Calculated properties

formula & symmetry & case & functional & result & measured \\
\hline
KSnAs & No. 186 & - & PET-OMAD-S+D3(BJ) (machine-learned potential) & E$_{form}$ -0.41 eV atom⁻¹ & - \\
NbMo$_3$N$_4$ & No. 187 & - & MACE-MPA-0 (machine-learned potential) & second-order elastic constant C$_{44}$ 177.3 GPa; Voigt-Reuss-Hill Poisson ratio ν$_{VRH}$ 0.288; polycrystalline P-wave velocity 8.590 km s⁻¹; S-wave velocity of the polycrystalline material 4.689 km s⁻¹; θ$_D$ from elastic constants 716.9 K & - \\
Al2PSb & P-4m2 & +0.75% uniaxial strain along [001] & LDA & harmonic mean of the directional hole effective masses 0.235 m0; strain energy 0.283 meV per atom; uniaxial stress (tension positive) 0.518 GPa & - \\
AlB2-type MgB2 & P6/mmm & at 5 GPa & PBEsol & unit-cell edge length a 3.035 Å; length of lattice vector c 3.455 Å; density ρ 2.767 g/cm³; mean distance to the closest neighbouring atom 1.988 Å; minimum first-shell distance around Mg 2.461 Å; largest Mg–ligand distance in the first coordination shell 2.461 Å & MgB2 (P6/mmm) at ambient pressure: density = 2.63 g/cm³ (X-ray density); MgB2 (hexagonal, P6/mmm) at ambient pressure: a = 3.086, c = 3.521 Å (powder, 300 K, diffraction) \\